Calculated properties

Cu3TeS3Br in R3m
functional: DFT-r2SCAN
density: 4.98 g/cm³
cohesive energy: 3.25 eV/atom

Sc3Os3Cu2Be in Imm2
functional: DFT-r2SCAN
density: 10.17 g/cm³
energy above competing phases: -9 meV/atom
cohesive energy: 5.72 eV/atom
states at Fermi level: 0.61 per eV per atom

calcium magnesium selenide (Ca3MgSe4) in I4/mmm
functional: DFT-HSE06
computed band gap: 3.16 eV

CrVB2O6 in R-3
functional: DFT-PBE
density: 4.07 g/cm³
energy above competing phases: 19 meV/atom
cohesive energy: 6.30 eV/atom

barium titanium telluride (Ba3TiTe5) in P6_3/mcm
functional: DFT-PBE
largest atomic moment: 0.50 μB
magnetisation: 0.00 T
size of the spin polarisation at Fermi level: 0.0 %
lead of parallel spins over the best other order: -18 meV per magnetic atom

rhombohedral yttrium oxyfluoride
functional: HSE06+D3
formation energy: -4.14 eV per atom
observed: formation enthalpy -1235 kJ/mol (powder, 298 K, oxide melt drop solution calorimetry)

lithium barium silicide (Li2BaSi) in Pmmn
functional: DFT-r2SCAN
density: 3.01 g/cm³
energy above competing phases: -24 meV/atom
cohesive energy: 2.81 eV/atom
states at Fermi level: 0.08 per eV per atom
observed: density 2.95 g/cm³ (experimental)

Sn2P2S6 (tin hypothiodiphosphate) in P-31c
functional: r2SCAN+rVV10
formation energy: -0.35 eV per atom

scandium nickel silicide (ScNiSi) in Pnma
functional: DFT-r2SCAN
net magnetic moment: 0.00 μB per atom

ordered Ba0.5Sr0.5HfTe3 in Pmn2_1
functional: r2SCAN with spin-orbit coupling
Rashba coefficient of the conduction edge in r2SCAN: 0.44 eV Å
share of the conduction edge's spins on one axis in r2SCAN: 91 %
overall share of the conduction edge's spins on one axis in r2SCAN: 88 %
valley splitting of the valence edge in r2SCAN: 0.000 meV

ordered Mg0.5Hg1.5Hf in P4/mmm
functional: DFT-r2SCAN
density: 13.33 g/cm³
energy above competing phases: 34 meV/atom
cohesive energy: 2.76 eV/atom
states at Fermi level: 0.65 per eV per atom

NaPaAs2O8 in I-4m2
functional: DFT-r2SCAN
formation energy: -2.20 eV per atom